Calculated properties

Calculations on CaSnO3 in R-3, rhombohedral with r²SCAN+rVV10 yield a volume of 13.2 Å³ per atom. Experimentally, it has a volume of 13.29 Å³/atom (diffraction).
Calculations on Ag2HgSnTe3S in Cm with r2SCAN yield a shear modulus of 13 GPa and a Young's modulus of 36 GPa.
With r2SCAN, we obtain for a (110)-oriented surface of CeCu4Ga in Cmmm, orthorhombic a surface energy of 1.34 J/m².
With HSE06+D3, we obtain for KNbSBr4 in C2, monoclinic a calculated band gap of 2.51 eV.
Calculations on Y11PdF36 in P1, triclinic with r2SCAN yield a volume of 11.5 Å³ per atom.
Calculations on a (010)-oriented surface of Zr3SiN in Cmcm, orthorhombic (slab: large) with r2SCAN yield an adsorption energy of H by r2SCAN of -1.14 eV.
With r2SCAN, we obtain for CaAl2 in Imma a volume of 22.6 Å³ per atom. In the lab, CaAl2 (Fd-3m) shows a volume of 21.49 Å³/atom (diffraction).
Calculations on Ga in dilute solid solution in Ti5VC4 in C2/m, monoclinic with r2SCAN yield a heat of solution of Ga on C's site of 1.53 eV, a heat of solution of Ga on C's site at saturation of 2.70 eV and a change of volume by one atom of Ga on C's site of 11.7 Å³.
Calculations on Sr7Mn4FeSb4O24 in P1, triclinic with HSE06 yield a volume of 12.4 Å³ per atom.
With r2SCAN, we obtain for the (001) surface of La27Ir17Au in P1 a surface energy of 0.84 J/m².
Calculations on zircon ScVO4 with r2SCAN yield a volume of 11.7 Å³ per atom. Measurements on it find a volume of 11.79 Å³/atom (296 K, diffraction).
Calculations on Lu12Sb3AsO28 in C2/m, monoclinic with r²SCANh yield a calculated band gap of 4.53 eV.
Calculations on the (110) surface of HfZrTc2 in Fm-3m with r2SCAN yield a work function of 4.35 eV.
Calculations on LaMn3Cr4O12 in Im-3, cubic with r²SCAN+U, quasi-harmonic to first order yield a mean linear thermal expansion at 300 K by r2SCAN+U of 5.3 10⁻⁶/K, a mean linear thermal expansion from 300 to 1000 K by r2SCAN+U of 6.8 10⁻⁶/K, a mean Grüneisen parameter at 300 K by r2SCAN+U of 1.12 and a thermal pressure coefficient at 300 K by r2SCAN+U of 3.35 MPa/K.
With r2SCAN, we obtain for interstitial Mg in orthorhombic perovskite LaInO3 a voltage for one added Mg atom of -1.35 V, a volume that one added Mg atom takes up of 27.0 Å³ and a change of the cell's net moment with one Mg atom added of 0.00 μB.
With r2SCAN, we obtain for a (112)-oriented surface of Ce3O2Se3 in I4/mmm, tetragonal a work function of 3.80 eV.